* Mg2AgAlS4(100) surface (space group I-42m), 8.5 Å thick film: HSE06 hybrid DFT EA 4.44 eV
* Ti2InS (space group R3m), neutral In vacancy defect, 28-atom supercell, referenced to the pure elements: DFT-LDA (remark: doubtful: it includes the strain energy of another functional's geometry) defect formation energy 2.79 eV
* Hf5Fe4Zn(110) surface (space group P4/mmm), 8.8 Å thick film: r2SCAN meta-GGA surface energy γ 2.34 J/m^2
* Cu3Nb2O8 (space group P-1): r²SCANh (remark: not the ground state; doubtful) calculated largest gap near EF 2.179 eV [experimental value: Cu3Nb2O8 (P-1): band gap = 2.5 eV (film, 145 nm, 295 K, UV-vis absorption edge)]
* ZrSi3S8 (space group P-3m1): rVV10 formation enthalpy -0.77 eV per atom
* Cs2MgSnTe4(100) surface (space group I-42m), 13.6 Å thick film: GGA-PBEsol calculated electronic band gap 1.31 eV
* Cr2Mn3Al(110) surface (space group P4/mmm), 5.9 Å thick film: r2SCAN meta-GGA (remark: doubtful) mean density of states in a window of roughly ±0.2 eV centred on EF 0.453 states/eV per atom, spin polarization ratio near the Fermi energy 8.19 %, largest local magnetic moment (spin contribution) 3.685 Bohr magnetons
* ordered ZnSe0.5Te0.5(010) surface (space group Cm), 6.2 Å thick film: HSE06 hybrid DFT calculated lowest direct bandgap 2.753 eV [experimental value: bulk ZnSe0.5Te0.5 (alloy, F-43m): band gap = 2.12 eV]
* IrNi2 (space group I4/mmm), (001) surface, 5.1 Å film: PBEsol+DMFT largest lasting magnetic moment of any d shell in the paramagnetic regime 0.298 Bohr magnetons, largest equal-time local magnetic moment of any d shell 1.053 Bohr magnetons, quasi-particle mass in units of the bare band mass 1.777
* Al2TeSe4 (space group I4/m), Cl dopant on a Se site, substituted fraction x = 1/16: r2SCAN meta-GGA total spin magnetic moment of the cell 0.999 Bohr magnetons, largest local magnetic moment (spin contribution) 0.397 Bohr magnetons
* InGeS3 (space group P-31m), 2D slab, 4-layer: DFT-LDA calculated electronic band gap 1.16 eV
* Sn2Ge2STe3 (space group R3m), neutral Te vacancy defect (next to 6 Ge), 32-atom supercell, referenced to the pure elements: SevenNet-l3i5 (machine-learned potential) defect formation energy 1.95 eV